ReMoS2Te2 in P3m1, No. 156 was studied in r2SCAN+rVV10, where its V/N equals 21.1 Å³ per atom.

HfReS2Se2 in P3m1, No. 156 was studied in PBE+D3(BJ), where its V/N equals 20.5 Å³ per atom.

Li2GeTeO6 in R3, No. 146 (biaxially strained by +1% in the (0001) plane) was studied in LAK, where its V/N equals 9.7 Å³ per atom.

Within DFT-LDA, aluminium nitride in P-6m2, No. 187 is found to have a V/N of 8.6 Å³ per atom. In the lab, AlN (P63mc) shows a volume of 10.43 Å³/atom (diffraction).

silicon(IV) oxide in P6_322, No. 182 was studied in r2SCAN+D3(BJ), where its V/N equals 15.5 Å³ per atom. When SiO2 (P3221) is measured, the volume is 12.56 Å³/atom (298 K, diffraction).

Within DFT (PBE), gallium(III) antimonide (uniaxial strain ∥ [001]: -1.6%) is found to have a V/N of 30.1 Å³ per atom.

TiNbC2 in Fd-3m, No. 227 was studied in r2SCAN meta-GGA, where its V/N equals 10.7 Å³ per atom.

NiTeSe in P3m1, No. 156 (uniaxial strain ∥ [0001]: +2%) was studied in DFT (PBEsol), where its V/N equals 19.6 Å³ per atom.

Within LAK, IrSb3 in Im-3 is found to have a V/N of 26.4 Å³ per atom. Experiment gives it a volume of 24.76 Å³/atom (diffraction).

CaF2-type cobalt disilicide (uniaxial strain ∥ [111]: -0.5%) was studied in GFN1-xTB (tight binding), where its V/N equals 13.7 Å³ per atom. Experimentally, unstrained CoSi2 (Fm-3m) has a volume of 12.87 Å³/atom (diffraction).

elemental bismuth in C2/m, No. 12 was studied in SCAN (remark: doubtful), where its V/N equals 33.0 Å³ per atom. Experimentally, Bi (R-3m) has a volume of 35.38 Å³/atom (diffraction).

Within DFT (PBE), LuIn2GaO6 in R3, No. 146 is found to have a V/N of 12.6 Å³ per atom.

Within DFT-LDA, GeSi2N4 in R3m is found to have a V/N of 8.7 Å³ per atom.

Within MEAM (force field), titanium(III) nitride (biaxially strained by -1% in the (001) plane) is found to have a V/N of 9.4 Å³ per atom. When unstrained TiN (Fm-3m) is measured, the volume is 9.51 Å³/atom (diffraction).

VCrCSi in R3m was studied in PET-OMat-S (machine-learned potential), where its V/N equals 11.1 Å³ per atom.

Within MACE-MPA-0+D3(BJ) (machine-learned potential), OsSnO in Pmn2_1, No. 31 (biaxially strained by +2.4% in the (001) plane) is found to have a V/N of 15.2 Å³ per atom.

Within DFT (PBEsol), PdAu in R-3m (+1% biaxial strain in the (0001) plane) is found to have a V/N of 15.9 Å³ per atom.

Ba2SrTi3O9 in P4mm, No. 99 was studied in rigid-ion Morse (force field) (remark: doubtful), where its V/N equals 12.6 Å³ per atom.

Within PBE+D3(BJ), 6H-germanium carbide in P6_3mc, No. 186 (P63mc before relaxation) is found to have a V/N of 11.9 Å³ per atom.

Ti2HgN2 in P4mm was studied in DFT (PBEsol), where its V/N equals 16.0 Å³ per atom.

Ti2TaAl3 in Pmmm, No. 47 (biaxially strained by +3% in the (100) plane) was studied in DFT (PBEsol), where its V/N equals 16.7 Å³ per atom.

Within DFT (PBEsol), Li4PCl in R-3m (+2% biaxial strain in the (0001) plane) is found to have a V/N of 18.6 Å³ per atom.

Within PET-OMat-S (machine-learned potential), LiNbO3-type manganese metatitanate is found to have a V/N of 11.1 Å³ per atom. Experimentally, MnTiO3 (R-3) has a volume of 10.89 Å³/atom (diffraction).

Ti2NbCo4Al5 in Pm, No. 6 (biaxially strained by -1.5% in the (100) plane) was studied in DFT (PBEsol), where its V/N equals 13.2 Å³ per atom.

antifluorite dirubidium sulfide (P = 1 GPa) was studied in r2SCAN meta-GGA, where its V/N equals 37.0 Å³ per atom. Measurements on Rb2S (Fm-3m) at ambient pressure find a volume of 37.31 Å³/atom (diffraction).

KBiRu2O6 in P4/mmm, No. 123 was studied in DFT (PBE), where its V/N equals 12.3 Å³ per atom.

Within DFT (PBE), RuPtNi2Si4 in Pm (-1.5% uniaxial strain along [100]) is found to have a V/N of 13.4 Å³ per atom.

Within DFT (PBE), CdHgSTe in R3m, No. 160 is found to have a V/N of 31.4 Å³ per atom.

NiSiAs in F-43m, No. 216 was studied in DFT (PBEsol), where its V/N equals 14.9 Å³ per atom.

LiBi6Se8 in R-3 was studied in vdW-DF-cx, where its V/N equals 27.8 Å³ per atom.

Within DFT (PBE), cadmium selenochromite spinel (uniaxial strain ∥ [111]: +2%) is found to have a V/N of 23.1 Å³ per atom. Experiment gives unstrained CdCr2Se4 (Fd-3m) a volume of 22.12 Å³/atom (diffraction).

Within r2SCAN meta-GGA, elemental silicon in C2/m, No. 12 (biaxially strained by -0.8% in the (001) plane) is found to have a V/N of 20.7 Å³ per atom. In experiments on unstrained Si (Fd-3m), the volume is 20.02 Å³/atom (diffraction).